Computed values

- hexagonal Sr2H3NO6 (space group P-62m): PBE+D3(BJ) formation energy -1.66 eV/atom
- monoclinic BiSb3S3Te3 (space group Cm): DFT-LDA calculated band gap 0.35 eV
- monoclinic ZnSnAsP (space group Cc): GGA-PBEsol formation energy -0.17 eV/atom
- wurtzite AlN (space group P63mc), (10-10) surface, 8.1 Å film: GGA-PBE mean distance to the nearest neighbour 1.830 Å, distance between the film's outermost nuclei 6.225 Å, shortest distance between two atoms 1.774 Å
- tetragonal LaFeSi (space group P4/nmm): r2SCAN+rVV10 density of states within about 0.4 eV of the Fermi level 0.761 states/eV per atom
- orthorhombic Mg2LaNi (space group Cmcm): MACE-MPA-0 (machine-learned potential) (remark: doubtful: it relaxed to a cell whose proportions differ from the given one's by over 8%) formation energy -0.25 eV/atom
- cubic ordered Mg0.75Zn0.25Te (space group P-43m), I atom occupying a Te lattice site (I_Te), 1 in 16: PBE0 (remark: doubtful) net spin moment of the cell 1 μB
- trigonal In6Te3Se2S (space group P3m1): PET-OMat-S+D3(BJ) (machine-learned potential) formation energy -0.38 eV/atom
- monoclinic SiGe2N4 (space group P21/m): HSE06@PBE calculated smallest direct gap 4.513 eV
- trigonal Li2HfF6(11-20) surface (space group P-31m), 5.0 Å film: GGA-PBE surface energy 0.44 J/m2
- wurtzite AlAs (space group P63mc): PBE+D3 volume 23.5 Å³/atom; vs experimental value: AlAs (F-43m): volume = 22.67 Å³/atom (diffraction)
- Ge2Sc2SeTe4 (space group Cm): HSE calculated band gap 1.08 eV
- rhombohedral RbAsF6(11-20) surface (space group R-3), 7.6 Å film: DFT-LDA (remark: doubtful: it includes the strain energy of another functional's geometry) surface energy 0.34 J/m2
- rhombohedral ordered Cd0.5Zn0.5Se0.25Te0.75(11-20) surface (space group R3m), 11.1 Å film: r2SCAN+D3(BJ) ionization energy 5.58 eV
- orthorhombic ordered W0.5Mo0.5S2 (space group Pmmn), 2D sheet, 2 layers: r2SCAN+D3(BJ) ionization energy 5.57 eV
- Li2PtGa (space group F-43m), (110) surface, 4.2 Å film: GGA-PBEsol mean distance to the nearest neighbour 2.541 Å, distance between the film's outermost nuclei 3.063 Å, shortest distance between two atoms 2.471 Å